orthorhombic Mg2GeSe4 (Pnma), at the r²SCAN equilibrium geometry by an optimally tuned hybrid with spin-orbit coupling → computed Eg (direct) 3.05 eV [measured: band gap = 2.02 eV (orthorhombic, single crystal)]
trigonal Na2SO3 (sodium sulfite) (P-3) by r2SCAN → enthalpy of formation -1.8 eV per atom [measured: formation enthalpy = -1.9015 eV/atom (298 K)]
foordite tin niobate by PBE → enthalpy of formation -2.4 eV per atom
orthorhombic ZnGeN2 (Pna21) by HSEsol → computed Eg (direct) 3.38 eV [measured: band gap = 3.42 eV (powder)]
orthorhombic TlPbI3 (thallium lead iodide) (Cmcm) by rev-vdW-DF2 → enthalpy of formation -0.6 eV per atom
cubic Li-In compound LiIn (Fd-3m) by revPBE+D3 → lattice constant a 6.702 Å [measured: a = 6.792 Å (Zintl phase)]
orthorhombic BaEr2CuO5 (Er211) (Pnma) by B3LYP (remark: 4f moments left out) → spin magnetic moment of Cu 0.67 μ_B
fcc Ir (Fm-3m) by BEEF-vdW → net magnetization 0.0 μ_B/atom
B1 yttrium monosulfide by vdW-DF2 → C33 194 GPa, C44 19.6 GPa, C66 19.6 GPa [measured: C44 = 30 GPa]
rhombohedral Na3Li(SO4)2·6H2O (R3c) by optB86b-vdW → volume per atom 10 Å3/atom
monoclinic Na2Ti6O13 (sodium hexatitanate) (C2/m), at the r²SCAN equilibrium geometry by an optimally tuned hybrid → computed Eg (direct) 5.12 eV [measured: band gap = 3.5 eV (powder)]
tetragonal LiOH (lithium hydroxide) (P4/nmm) by LDA → enthalpy of formation -1.8 eV per atom [measured: formation enthalpy = -1.6833 eV/atom (298 K)]
full-Heusler Ni2HfSn by optB88-vdW → enthalpy of formation -0.5 eV per atom
cubic C (carbon) (Fd-3m) by HSE06 (remark: without LO-TO splitting) → maximum zone-center phonon frequency (no LO-TO splitting) 1372 cm⁻¹ [measured: highest zone-centre phonon = 1332 cm⁻¹ (diamond, single crystal, Raman)]
cubic FeV2O4 by vdW-DF2 → net magnetization 0.0 μ_B/atom [measured: saturation moment per atom = 0.279 μB (spinel)]
trigonal Ca-Mg-Bi compound CaMg2Bi2 (P-3m1) by r2SCAN+rVV10 → lattice constant a 4.735 Å, c 7.652 Å [measured: a = 4.733, c = 7.678 Å (CaAl2Si2 type, trigonal, 300 K, neutron powder diffraction)]
orthorhombic Ba5In4Te4S7 (Imm2), using the r2SCAN-rVV10 relaxed structure by CAM-B3LYP → computed Eg (direct) 4.59 eV [measured: band gap = 2.13 eV (optical absorption edge)]
KEuSiS4 (P21) by HSE06 → computed VBM–CBM gap 1.1 eV [measured: band gap = 1.72 eV]
zircon-type ZrSiO4, at the r²SCAN equilibrium geometry by r2SCAN with independent particles and G0W0's gap, at long wavelengths → refractive index (RI) 1.84, optical anisotropy Δn 0.0543 [measured: refractive index = 1.95 (zircon, at 589 nm), size of the birefringence = 0.06 (zircon, single crystal, high zircon (non-metamict))]
brucite magnesium hydroxide by PBEsol → shear modulus (isotropic average) 41.5 GPa, E (polycrystalline average) 99.7 GPa, ν_iso 0.202, C11 165 GPa, C12 47.3 GPa, C13 13.7 GPa [measured: shear modulus = 35.8 GPa (Brillouin elastic constants), C11 = 156.7 GPa (brucite, trigonal, single crystal, 300 K, Brillouin scattering), C12 = 44.4 GPa (brucite (CdI2-type, trigonal), single crystal, 300 K, Brillouin spectroscopy), C13 = 12 GPa (brucite, trigonal, single crystal, 300 K, Brillouin scattering)]
orthorhombic Fe2TiO4 (iron orthotitanate) (Imma) by PBE → lattice constant a 5.867 Å, lattice parameter b 6.020 Å, c 8.572 Å
Pb4V2O4(Se2O5)(SeO3)4 (Fdd2), on the HSE06 structure by DD-RSH-CAM with spin-orbit coupling → computed Eg (direct) 5.22 eV
monoclinic NaH3Se2O6 (sodium trihydrogen selenite) (P21/c) by vdW-DF2 → enthalpy of formation -1.1 eV per atom [measured: formation enthalpy = -1316.6 kJ/mol, or -1.1372 eV/atom (single crystal, 298.15 K, solution/reaction calorimetry)]
NaInTe2 (I4/mcm), on the r2SCAN+rVV10 structure by TASK → computed Eg (direct) 1.62 eV